formula, symmetry, system, experimental value, functional, result
ordered Hg0.2Mg0.8S, I-4, +1.5% uniaxial strain along [110], -, HSE06, volume 23.3 Å³ per atom
Ta4Os, I4/m, -, -, rev-vdW-DF2, density of states within about 0.2 eV of the Fermi level 0.593 states/eV per atom
Mg5AgIn, P4/mmm, -, -, PBEsol, volume 21.8 Å³ per atom
ordered Ge0.125Si0.875, Cm, -, -, PBEsol, volume 20.4 Å³ per atom
HgGaSe2, I4/mcm, at 6 GPa, -, PBEsol, volume 20.5 Å³ per atom
Nb2TaVGe2, Immm, on the lattice of Zr2TaVGe2, -, r2SCAN, mean distance to the nearest neighbour 2.716 Å; mean distance from the Nb site to its 5 nearest neighbours 2.760 Å
CuCoSnS4, Imma, -, -, r2SCAN, transverse speed of sound in a polycrystal 3.240 km/s; elastic Debye temperature 411.0 K
Nb2V2C3N, R-3m, -, -, r2SCAN, formation energy -0.72 eV per atom
NpBr3, P63/m, -, "a = 7.917, c = 4.382 Å (diffraction), density 6.62 g/cm³ (α, hexagonal)", PBEsol, lattice constant a 7.788 Å; lattice constant c 4.352 Å; density 6.928 g/cm³; mean distance to the nearest neighbour 3.003 Å
Nb3TiSi2Sn2, P-3m1, P-3m1 order with 20% unlike pairs, -, PBEsol, calculated band gap 0.00 eV
TaNbN, Cm, -0.75% biaxial strain in the (001) plane, -, PET-OMAD-S (machine-learned potential), "energy relative to the unstrained cell 1.665 meV/atom; mean in-plane stress, positive in tension -2.747 GPa"
GaAl3PAs3, P3m1, -, -, PBEsol, volume 22.2 Å³ per atom
ordered Cd1.5Zn0.5Ag, Cmmm, -, -, MACE-MPA-0 (machine-learned potential), formation energy -0.02 eV per atom
VNb3C2N2, P3m1, -, -, r²SCAN+rVV10, density of states within about 0.2 eV of the Fermi level 0.567 states/eV per atom
Ba3Fe2CuO8, Pmmm, -, -, PET-OMat-S (machine-learned potential), volume 14.0 Å³ per atom
CdIrF6, R-3, -, -, SevenNet-0 (machine-learned potential), formation energy -1.73 eV per atom